Simulation summary

PBEsol+U predicts that α-bismuth ferrite has a maximum atom-resolved spin moment of 4.148 μ_B. In experiments on BiFeO3 (R3c), the ordered moment is 4.11 μB (rhombohedrally distorted perovskite, single crystal, for Fe).

DFT-LDA predicts that Fe7Al in I4/mmm (+3.6% biaxial strain in the (001) plane, other dimensions held) has a strain energy per atom of 37.99 meV/atom and an average of the two in-plane principal stresses (tension taken as positive) of 14.14 GPa.

DFT (PBEsol) gives Ba₃As₂S₈ in P3̄m1, trigonal (remark: doubtful) a direction-averaged hole mass mh (harmonic mean) of 0.651 mₑ.

r2SCAN+D3(BJ) predicts that CO₂ (carbon dioxide) in Pnma, orthorhombic (pressurized to 1 GPa) has an electron band mass of 0.82 mₑ.

HSE06+BSE predicts that MgGeF₆ (magnesium hexafluorogermanate) in P3̄1c, trigonal (at the lattice parameters of MgTiF₆) has a lowest direct exciton binding energy of 2.629 eV, a lowest bright exciton energy of 6.152 eV, an absorption edge at α = 10 μm⁻¹ of 6.046 eV, a reflectance (589 nm) of 3.694 % and a refractive index at 589 nm of 1.476.

vdW-DF predicts that YOI (yttrium oxyiodide) in R3̄m, rhombohedral (ε_biax = +2.4% in the (0001) plane, all other strains zero) has a theoretical Eg^dir of 2.965 eV.

r2SCAN meta-GGA predicts that Hf₃Zr₂N₄ in C2/m, monoclinic (under biaxial strain of +1.2% in the (001) plane) has a volume per atom of 13 Å³/atom.

PET-OMAD-S (machine-learned potential) predicts that SrZrO3 in Pnma (+2.4% uniaxial strain along [100], other dimensions held) has a strain energy per atom of 6.094 meV/atom and a uniaxial stress σ (positive in tension) of 5.852 GPa.

rVV10 gives C6H4BrNO3 in P21/c (at 2 GPa) an electron band mass of 1.59 mₑ.

HSE06 hybrid DFT predicts that BiF₃ (bismuth trifluoride) in P6₃/mmc, hexagonal (pressurized to 7.5 GPa) has a theoretical band gap Eg of 7.0 eV.

rev-vdW-DF2 gives ZnAl₂Se₄ (zinc aluminum selenide) in R3̄m, rhombohedral an electron band mass of 0.15 mₑ.

r2SCAN meta-GGA predicts that Au₅Cu₃ in I4mm, tetragonal (pressurized to 2 GPa) has a cell length a of 3.995 angstrom, a cell length c of 15.21 angstrom, a D_calc of 16.08 g/cc, a ⟨dNN⟩ of 2.664 angstrom, a shortest bond length from Cu to its first coordination sphere of 2.583 angstrom and a maximum distance from Cu to its first-shell neighbors of 2.825 angstrom.

r2SCAN meta-GGA gives Sn₅ZnSe₃Te₃ in P3m1, trigonal (at the lattice parameters of Cd₅ZnSe₃Te₃) a density of electronic states g(E) within roughly 0.4 eV on either side of the Fermi level of 0.303 states/eV per atom.

PBEsol+DMFT predicts that MnMoSe₃Te in Pm, monoclinic has a largest lasting magnetic moment of any d shell in the paramagnetic regime of 1.999 μ_B and a largest instantaneous d-electron local moment of 2.734 μ_B.

DFT (PBEsol) predicts that CrCo₂Ge in P4/mmm, tetragonal (under biaxial strain of +0.8% in the (110) plane) has a lattice strain perpendicular to the (110) planes of -0.967 %.

PBEsol+DMFT gives Co₆SiSb in P4/mmm, tetragonal a largest lasting magnetic moment of any d shell in the paramagnetic regime of 0.540 μ_B, a largest instantaneous d-electron local moment of 1.508 μ_B and a quasiparticle mass enhancement of 1.742.